Computed values

[TM] NiAuIn (F-43m, no. 216): average volume per atom = 17.8 Å3/atom
[DFT-PBEsol] Mo2O3 (R-3c), +1.5% uniaxial strain along [11-20]: average volume per atom = 10.4 Å3/atom
[DFT-HSE06] CuAgB2S4 (I-4, no. 82), (100) plane strained biaxially by +2.4%: average volume per atom = 15.6 Å3/atom
[DFT-HSE06] Ti3FeAl4 (P4/mmm, no. 123): average volume per atom = 14.8 Å3/atom
[MACE-MPA-0 (machine-learned potential)] Sc3HfZr2P6 (C2/m, no. 12): average volume per atom = 18.2 Å3/atom
[DFT-HSE06] fluorite ZrO2: average volume per atom = 10.9 Å3/atom [measured: volume 10.99 Å³/atom (diffraction)]
[EAM (force field)] Cu3AuAg (C2/c, no. 15): average volume per atom = 14.2 Å3/atom
[DFT-r2SCAN] ordered LaSn0.25Ge0.75 (Cm, no. 8): average volume per atom = 28.4 Å3/atom
[DFT-HSE06] blue gold (AuIn2), ε_[111] = -0.8%, uniaxial: average volume per atom = 23.7 Å3/atom [measured: unstrained AuIn2 (Fm-3m): volume 22.91 Å³/atom (diffraction)]
[DFT (LDA)] Pt2CuAl2 (P3m1, no. 156): average volume per atom = 15.2 Å3/atom
[AM05] Ca2N2H (C2/c, no. 15): average volume per atom = 14.7 Å3/atom
[rVV10] LaZnSi (I41md): average volume per atom = 22.9 Å3/atom
[DFT-r2SCAN] Mg3SnS4 (P4/mmm, no. 123): average volume per atom = 19.7 Å3/atom
[DFT-PBEsol] Li2ZnAsS4 (I-42m): average volume per atom = 20.1 Å3/atom
[r2SCAN+SOC] Mo2ZrCN2 (I4/mmm, no. 139): average volume per atom = 11.0 Å3/atom
[DFT-HSE06] antiperovskite Sr3NSb (Pm-3m, no. 221): average volume per atom = 27.9 Å3/atom
[r2SCAN+D4] KLaO2 (P6_3/mmc, no. 194): average volume per atom = 18.5 Å3/atom [measured: KLaO2 (R-3m): volume 18.49 Å³/atom (diffraction)]
[DFT-PBEsol] ordered Mg2Sn0.75Ge0.25 (Pm-3m, no. 221): average volume per atom = 24.5 Å3/atom
[PET-OMat-S (machine-learned potential)] GeO2 (Ima2, no. 46), ε_[100] = -1%, uniaxial: average volume per atom = 20.0 Å3/atom [measured: unstrained GeO2 (P42/mnm): volume 9.21 Å³/atom (diffraction)]
[PET-OMat-S (machine-learned potential)] ordered Ir2Ge0.5Si0.5 (P4mm, no. 99): average volume per atom = 15.1 Å3/atom
[optB88-vdW] ordered NaMgSb0.5P0.5 (P4/nmm, no. 129), (2,2) superlattice: average volume per atom = 24.6 Å3/atom
[PET-OMAD-S (machine-learned potential)] RuPdZnGa (Pmmm, no. 47): average volume per atom = 13.5 Å3/atom
[SOGGA] Co3InC (Pm-3m, no. 221): average volume per atom = 10.7 Å3/atom
[r2SCAN+D3(BJ)-ATM] chalcostibite CuSbS2, (001) plane strained biaxially by -2.4%: average volume per atom = 20.0 Å3/atom [measured: unstrained CuSbS2 (Pnma): volume 20.69 Å³/atom (diffraction)]
[SevenNet-0 (machine-learned potential)] CsRbSe (F-43m, no. 216): average volume per atom = 48.5 Å3/atom
[r2SCAN-L] Ge5C (Imm2, no. 44): average volume per atom = 19.0 Å3/atom
[DFT-PBEsol] Ti2GaP (R-3m, no. 166): average volume per atom = 16.0 Å3/atom
[DFT-r2SCAN] RbCaH2F (P4/mmm, no. 123), ε_[100] = -0.8%, uniaxial: average volume per atom = 17.9 Å3/atom
[HISS] Pb3ZnS3Te (Pm, no. 6): average volume per atom = 32.1 Å3/atom
[DFT-r2SCAN] Ba2SrAs2O8 (R-3m, no. 166): average volume per atom = 15.3 Å3/atom
[DFT-r2SCAN] ordered Si0.5Sn0.5 (P-6m2, no. 187), pressure: 1 GPa: average volume per atom = 26.7 Å3/atom
[DFT-PBEsol] L21 TiPd2Sn: average volume per atom = 16.2 Å3/atom